Within HSE06, monoclinic AlCsTe2 (No. 15) is found to have a volume of 42.9 Å³ per atom. Within PBEsol, Ag4Zn2TiGeSe8 (C2) is found to have a volume of 24.2 Å³ per atom. Within MACE-MPA-0 (machine-learned potential), NaScP2O7 (C2) is found to have a volume of 12.2 Å³ per atom. Experimentally, NaScP2O7 (P21/c) has a volume of 13.09 Å³/atom (293 K, diffraction). wolframite nickel(II) tungstate was studied in MACE-MPA-0 (machine-learned potential) (remark: not the ground state), where its volume equals 11.3 Å³ per atom. In the lab, NiWO4 (P2/c) shows a volume of 10.65 Å³/atom (diffraction). Within HSE06, tetragonal ScMgNO (No. 123) is found to have a volume of 10.5 Å³ per atom. Within PBEsol, rhombohedral In4Ni2Mg (No. 166) is found to have a volume of 20.3 Å³ per atom. Within SevenNet-l3i5 (machine-learned potential), tetragonal holmium orthoarsenate (HoAsO4) (No. 141) is found to have a volume of 13.4 Å³ per atom. Within PET-OMat-S (machine-learned potential), orthorhombic MoW2Ta (No. 71) is found to have a volume of 16.5 Å³ per atom. monoclinic In6TeSeF14 (No. 8) was studied in rev-vdW-DF2, where its volume equals 21.9 Å³ per atom. monoclinic Ni4Pd3Co2 (No. 12) was studied in EAM (force field), where its volume equals 12.5 Å³ per atom. hexagonal Ga3Pd2NiMg3 (No. 189) was studied in SevenNet-0 (machine-learned potential), where its volume equals 16.3 Å³ per atom. Within SevenNet-l3i5 (machine-learned potential), orthorhombic Pd3Zr3GeSi2 (No. 44) is found to have a volume of 19.2 Å³ per atom. Within PBEsol, tetragonal Mo5Nb2Ta (No. 139) is found to have a volume of 16.1 Å³ per atom. hexagonal AuSrP (No. 194) was studied in PBEsol, where its volume equals 22.5 Å³ per atom. orthorhombic Fr2Se3 (No. 36) was studied in PET-MAD-S 1.6 (machine-learned potential), where its volume equals 41.1 Å³ per atom. monoclinic NiPd2SiGe3 (No. 8) was studied in MACE-MPA-0 (machine-learned potential), where its volume equals 16.2 Å³ per atom. monoclinic Zn2PdNi3La4 (No. 8) was studied in MACE-MPA-0 (machine-learned potential), where its volume equals 21.4 Å³ per atom. NbWSiC3 (Cm) was studied in r2SCAN, where its volume equals 12.4 Å³ per atom. Within MACE-MPA-0 (machine-learned potential), tetragonal Pd2SrP4 (No. 139) is found to have a volume of 20.0 Å³ per atom. Within PET-MAD-S 1.6 (machine-learned potential), monoclinic Al3BAsP3 (No. 8) is found to have a volume of 18.8 Å³ per atom. Within PBEsol, Ti3VB4 (Cm) (remark: doubtful: it relaxed to a cell whose proportions differ from the given one's by over 8%) is found to have a volume of 10.0 Å³ per atom. Within HSE06, tetragonal Sr2Ba2P2O (No. 139) is found to have a volume of 28.4 Å³ per atom. Within PBEsol, monoclinic Zn2Hg4Se3S3 (No. 8) is found to have a volume of 25.0 Å³ per atom. HfZrPt2S8 (P2/m) was studied in r2SCAN+D3(BJ), where its volume equals 20.5 Å³ per atom.